Computed values

We ran DFT (LDA) on BiSbSe2Te (R3m) and found that its calculated largest spacing between adjacent energy levels near the Fermi level is 0.243 eV and its calculated energy gap between occupied and unoccupied states is 0.243 eV. As measured, BiSbSe2Te (tetradymite solid solution, R-3m) has a band gap of 0.3 eV (77 K, scanning tunneling spectroscopy).